DFT results

- TaMo₅Rh₂ [P4̄m2]: HSE03+SOC (remark: doubtful) density of states within about 0.2 eV of the Fermi level 0.978 states/eV per atom
- 2H-tungsten diselenide, at a pressure of 0.5 GPa: r²SCAN+D3(BJ) (remark: without LO-TO splitting) highest zone-center phonon 312 cm-1 [measured: WSe2 (P63/mmc) at ambient pressure: highest zone-centre phonon = 310 cm⁻¹ (resonant Raman scattering)]
- AgInGeSe₄ [I4̄]: mBJ calculated smallest direct gap 1.762 eV
- In₂O₃ (indium oxide) [C2/m]: PET-OMat-S (machine-learned potential) (remark: without LO-TO splitting) highest zone-center phonon 602 cm-1 [measured: In2O3 (Ia-3): highest zone-centre phonon = 636 cm⁻¹ (at 10 K, by Raman spectroscopy, on a single crystal)]
- Sr₂Rh₃Al [R3̄m]: PET-OMat-S (machine-learned potential) volume 20 Å³/atom
- AuB [P3̄m1]: LAK calculated band gap 0.0 eV
- RaMgPH [P3m1], biaxial ε_∥ = -0.5%, (0001) plane: rVV10+SOC energy relative to the unstrained cell 0.348 meV/atom, mean in-plane stress, positive in tension -0.515 GPa
- C49 zirconium disilicide: PET-OMat-S (machine-learned potential) lowest optical phonon at the zone centre (negative if imaginary) 149.0 cm⁻¹
- Sr₄CdHgAs₄ [Cm], (001) biaxial strain, ε_∥ = +1%, ε_⊥ = 0: HSE06 calculated band gap 0.8 eV
- CoNi₂Ag [R3̄m]: r²SCAN+rVV10 (remark: doubtful: it includes the strain energy of another functional's geometry) formation energy 0.2 eV/atom
- Sn3Ge3Pb2 [R3m]: LDA density of states within about 0.4 eV of the Fermi level 0.106 states/eV per atom
- Rb₂LiSbCl₆ [Fm3̄m]: mTASK calculated smallest direct gap 4.594 eV